r²SCAN+rVV10 run on rhombohedral AuNbS₂ [R-3m], NM calculation finished: V/N = 18.5 Å^3/atom
r²SCAN+U run on tetragonal BaNiTiO₄ [I4/mmm] finished: V/N = 12.6 Å^3/atom
r²SCAN+rVV10 run on trigonal Mg₂Sc₂Se₅ [P-3m1] finished: V/N = 23.1 Å^3/atom
r²SCAN run on AlTiN [R3m] finished: V/N = 12.4 Å^3/atom
r²SCAN run on orthorhombic VNiSi₂ [Pbam] finished: V/N = 12.1 Å^3/atom
r²SCAN run on tetragonal Th₂Co₂In [P4/mbm] finished: V/N = 20.8 Å^3/atom
r²SCAN+rVV10 run on monoclinic MgTi₃Se₆ [C2/m] finished: V/N = 21.5 Å^3/atom
r²SCAN+rVV10 run on ZnPdGa2Te5 [P3m1] finished: V/N = 28.7 Å^3/atom
r²SCAN+U run on rhombohedral HoCdMnScO₆ [R3] finished: V/N = 12.0 Å^3/atom
r²SCAN run on rhombohedral InCrO₃ [R3c] finished: V/N = 11.0 Å^3/atom
r²SCAN run on orthorhombic Y₂FeNi₂ [Cmce] finished: V/N = 18.2 Å^3/atom
r²SCAN run on tetragonal La₅As₄H [I4/m] finished: V/N = 28.5 Å^3/atom
r²SCAN run on orthorhombic BaSr₂Mn₄Hg₂As₄ [Cmmm] finished: V/N = 24.5 Å^3/atom
r²SCAN run on trigonal Ca₃Zn₂S₅ [P3m1] finished: V/N = 22.1 Å^3/atom
r²SCAN run on monoclinic Na₃Sr₅Nb₄V₄O₂₄ [C2] finished: V/N = 12.0 Å^3/atom
r²SCAN run on tetragonal NaNbO₃ [I4/m] finished: V/N = 15.8 Å^3/atom; vs experiment: NaNbO3 (Pbcm): volume = 11.92 Å³/atom (diffraction)